Q: What does PBE+D3(BJ) give for a sheet of ZrSSe (P3m1) (5 layers)?
A: The cleavage energy E_cl is 0.47 J/m2.

Task: estimate the DFT (PBE) result for the (10-10) surface of HfSi (P63/mmc) (film thickness 12.9 Å).
Answer: mean nearest-neighbour distance 2.684 angstrom, film thickness t from the outermost nuclear positions 11.62 angstrom and separation of the closest pair of atoms 2.660 angstrom

Q: What does DFT (PBE) give for the (11-20) surface of beta-NaS (P63/mmc) (6.7 Å film)?
A: The calculated energy gap is 1.31 eV.

Q: What does r2SCAN meta-GGA give for a neutral phosphorus vacancy (VP) (site 5 of 7) in InAl6P7 (Cm) (calculated in a cell of 42 atoms)?
A: The largest atomic spin magnetic moment is 0.075 Bohr magnetons.

Task: estimate the r2SCAN meta-GGA result for epsilon-Fe.
Answer: electronic DOS in a window of about ±0.2 eV centered on the Fermi energy 1.089 states/eV per atom and avg. Fermi velocity v_F 4.021 10⁵ m/s

Q: What does SevenNet-0 (machine-learned potential) give for antifluorite K2ReCl6 (remark: not the ground state)?
A: The V/N is 28.6 Å³/atom.
Experimentally, it has a volume of 26.64 Å³/atom (diffraction).

Q: What does DFT (PBE) give for substitutional hafnium on the niobium site (HfNb) in Ta2NbN3 (P-6) (1/6 substitution)?
A: The a-axis lattice constant is 5.242 angstrom, the lattice constant c is 2.928 angstrom, the mean distance between the dopant and its 6 nearest neighbours is 2.212 angstrom and the change in cell volume per atom is 0.461 %.

Q: What does B3LYP give for ZrO2 (P42/nmc)?
A: The calculated maximum gap around the Fermi energy is 5.989 eV and the calculated HOMO-LUMO gap is 5.989 eV.
Measurements on ZrO2 (P42/nmc) find a band gap of 5.8 eV (tetragonal).

Task: estimate the DFT (PBE) result for substitutional chlorine on the selenium site (ClSe) (site 2 of 2) in Pb5S2Se3 (C2/m) (Cl doping level: 11.1%).
Answer: a-axis lattice constant 14.28 angstrom, lattice constant b 4.345 angstrom, lattice constant c 10.76 angstrom, mean distance between the dopant and its 6 nearest neighbours 3.213 angstrom and change in cell volume per atom 0.503 %

Task: estimate the PBE+D3(BJ) result for monoclinic InSe (C2/m).
Answer: V/N 25.8 Å³/atom

Q: What does HSE06@PBE give for B1 RbCl?
A: The calculated energy gap is 6.33 eV.
Measurements on RbCl (Fm-3m) find a band gap of 8.2 eV (rocksalt, 80 K, direct, Γ15(3/2)-Γ1 interband threshold, optical absorption).

Task: estimate the DFT (PBE) result for Al7GaP2As6 (Imm2) (remark: doubtful: it includes the strain energy of another functional's geometry).
Answer: formation energy per atom -0.49 eV/atom